We ran DFT-r2SCAN on Ba2Bi2CsO7 (No. 107) and found that its incompressibility is 87 GPa.

When LaLuO3 (Pnma) is calculated with r2SCANh, the V/N is 15 Å³/atom.

When Bi8Te3 (No. 166) is calculated with r2SCAN+D4, the V/N is 35 Å³/atom.

When Sn5W8O22 (P63/m) is calculated with DFT-r2SCAN, the ΔH_f is -2.0 eV atom⁻¹.

We ran DFT-r2SCAN on Cu2GeMgSe4 (No. 31) and found that its V/N is 23 Å³/atom.

We ran G0W0@r2SCAN on Ba2In2O5 (No. 46) (gap: G0W0, wavelength: 589, thickness: 500) and found that its calculated E_g (G0W0, target gap for shifting the spectrum) is 2.57 eV. In the lab, it shows an optical gap of 2.94 eV (at an unstated temperature, by diffuse reflectance spectroscopy, on a polycrystal).

When Hf7O16Ti (No. 2) is calculated with DFT-r2SCAN, the net spin moment is 0.0 μB/atom.

When MgBeSi2P4 (I-4) is calculated with r2SCAN+rVV10, the ΔH_f is -0.4 eV atom⁻¹.

We ran DFT-r2SCAN on EuO4V (No. 141) and found that its incompressibility is 124 GPa. When EuO4V (I41/amd) is measured, the bulk modulus is 119 GPa (powder, high-pressure X-ray diffraction in methanol-ethanol-water).

We ran Boltzmann equation in r2SCAN, with Sb's mass set to 74.9 on NaO6SbTe (No. 163) (temperature: 300, mass of: Sb, mass: 74.9) and found that its r2SCAN Boltzmann-transport lattice thermal conductivity κ_lat at 300 K, averaged over x, y and z, with the mass of one element artificially changed is 11.80 W/m·K, its phonon thermal conductivity κ_ph in the highest-κ direction at 300 K, from the Boltzmann equation with r2SCAN and a modified mass for one element is 16.79 W/m·K, its lowest directional κ_L at 300 K (r2SCAN, phonon BTE, mass of one element altered) is 1.83 W/m·K, its κ_L,max/κ_L,min at 300 K (r²SCAN, BTE, mass of one element modified) is 9.17, its r2SCAN BTE isotope-pure κ_ph at T = 300 K, averaged over directions, with one element assigned a different mass is 11.99 W/m·K and its average frequency-normalised phonon broadening at 300 K from Boltzmann transport in r2SCAN with a modified mass for one element is 1.31 %.

When Ag2CdGeTe4 (No. 82) is calculated with strained cells' levels (r2SCAN, without spin-orbit coupling), the conduction-band deformation potential is 4.9 eV.

When Al3C3Ti (No. 194) (wavelength: 633, thickness: 10) is calculated with DFT-r2SCAN, the lowest plasma energy ħω_p over all polarisations is 0.64 eV, the median-to-maximum ratio of the plasma frequencies along the three principal axes is 1, the optical transmission window width above the lowest-energy plasmon is 0.00 eV, the R at 633 nm is 32 %, the plasmonic quality factor −ε_1/ε_2 at 633 nm is 0.00 and the CIELAB lightness is 60.

When Cu2CdSnTe3Se (Cm) is calculated with Boltzmann equation in r2SCAN, the wave-like tunneling fraction of the lattice thermal conductivity at 300 K from the Boltzmann transport equation with r2SCAN is 2.10 %, the lattice thermal conductivity anisotropy ratio κ_max/κ_min at 300 K (BTE, r2SCAN) is 1.21, the minimum over directions of the lattice thermal conductivity κ_l at 300 K from r2SCAN Boltzmann transport is 3.77 W/m·K, the mean ratio of phonon line width to phonon frequency at 300 K (DFT-BTE, r2SCAN) is 2.33 % and the orientationally averaged κ_lat at 300 K from r2SCAN is 4.2 W/m·K.

We ran r2SCAN+rVV10 on S4Se2Ti3 (No. 156) and found that its ΔH_f is -1.4 eV atom⁻¹.

We ran DFT-PBEsol on Ga2LaRh (No. 65) and found that its V/N is 20 Å³/atom.

When CaSi2O5 (P-1) is calculated with Boltzmann equation in r2SCAN, the wave-like tunneling fraction of the lattice thermal conductivity at 300 K from the Boltzmann transport equation with r2SCAN is 10.90 %, the lattice thermal conductivity anisotropy ratio κ_max/κ_min at 300 K (BTE, r2SCAN) is 2.10, the minimum over directions of the lattice thermal conductivity κ_l at 300 K from r2SCAN Boltzmann transport is 4.20 W/m·K, the mean ratio of phonon line width to phonon frequency at 300 K (DFT-BTE, r2SCAN) is 1.31 % and the orientationally averaged κ_lat at 300 K from r2SCAN is 6.72 W/m·K.

When valentinite (O3Sb2) is calculated with HSE06+D3, the net spin moment is 0.0 μB/atom.

We ran DFT-r2SCAN on a (100) slab of monoclinic BaIrO3 (No. 12) and found that its E_surf is 0.8 J m⁻².

We ran r2SCAN, from the optical spectrum on Al5Cu2Zr (No. 139) and found that its Drude plasma frequency is 5.17 eV.

We ran TASK on AsCa3P2 (No. 189) and found that its calculated offset of the lowest direct gap above the band gap from the TASK meta-GGA is 1.06 eV.

When InN2Ti (No. 166) is calculated with DFT-PBEsol, the ΔH_f is -0.6 eV atom⁻¹.

When a (100) slab of Mg2O4Ti (No. 12) is calculated with DFT-r2SCAN, the E_surf is 0.9 J m⁻².

We ran DFT-r2SCAN on TiZn4 (No. 74) and found that its net spin moment is 0.0 μB/atom.

When fingerite (Cu11O26V6) (gap: HSE06, wavelength: 589, thickness: 500) is calculated with r2SCAN+U with independent particles and HSE06's gap, the difference in optical absorption threshold between polarizations is 0.13 eV, the absorption coefficient at 589 nm is 0.00 per μm, the maximum theoretical power conversion efficiency (PCE) of a solar absorber layer 500 nm thick is 2.3 %, the IPA optical dielectric constant is 4.79 and the Abbe's number is 15.6.